Calculated properties

[SevenNet-0+D3(BJ) (machine-learned potential)] orthorhombic barium iodide (001), 16.3 Å film: γ_surf = 0.25 J/m2
[PBE+D3(BJ)] WMo2Se6 (space group Cm): V/N = 19.8 Å³ per atom
[PBE+D3(BJ)] TaTe2 (tantalum ditelluride) (space group P63/mmc): V/N = 25.1 Å³ per atom; vs experimental value: TaTe2 (C2/m): volume 26.32 Å³/atom (diffraction)
[DFT-PBE] BaTaO3 (space group Pm-3m): Hill-averaged Poisson ratio = 0.277, speed of sound (longitudinal, polycrystalline) = 5.891 km/s, transverse wave speed cT in a polycrystalline solid = 3.273 km/s, Debye temperature from elastic wave velocities = 449.9 K